Compound	Symmetry	Case	lab value	Theory	Remark	Theoretical E_gap [eV]
orthorhombic Sr4PdAu3	Pmm2	+1.5% strain applied along the [001] axis	-	GGA-PBEsol	-	0.00
orthorhombic Ga2Te5	Cmc2_1	+1.6% strain applied along the [100] axis	Ga2Te5 (I4/m): smallest direct gap = 1.36 eV (film, optical absorption corrected for scattering)	r²SCANh	-	1.31
monoclinic ordered FeTe0.5Se0.5S	Pm	12 GPa	-	WC	doubtful: so small a gap may close between the k-points	0.02
MgCl2	-	ultrathin sheet	-	HSE12s	-	7.67
tetragonal V3In	P4/mmm	-	V3In (phase not stated): band gap = 0 eV (a metal, no gap)	vdW-DF2	-	0.00
S	P21/c	-	S (native sulfur, Fddd): band gap = 2.6 eV (approximate)	HSE06+D3	-	3.52
SnHfSSe3	Pm	-	-	r²SCAN	-	0.00
rhombohedral InGa4NAs4	R3m	-	-	HSE	-	0.00
SnBi4S7	Cm	-	-	rev-vdW-DF2	-	0.41
rhombohedral W6Os7	R-3m	-	-	TASK	-	0.00
tetragonal AgCuBi	I4/mmm	-2.4% strain applied along the [100] axis	-	TPSS	-	0.00
orthorhombic PbAg2GeO4	I222	16 GPa	-	LDA	-	0.62
tetragonal ordered Hf0.75Zr0.25O2	P-4m2	biaxially strained by -3% in the (110) plane, cell otherwise fixed	-	optB88-vdW	-	4.14
tetragonal ordered Hg0.4Cd0.6S0.8Se0.2	I-4m2	with the lattice vectors of Hg2Mg3S4Se	-	TASK	-	1.55
monoclinic K6H4ClF	C2/m	-	-	evGW0@r²SCAN	-	6.72
cubic Pd3In	Pm-3m	biaxially strained by +3.6% in the (110) plane, cell otherwise fixed	-	rSCAN	-	0.00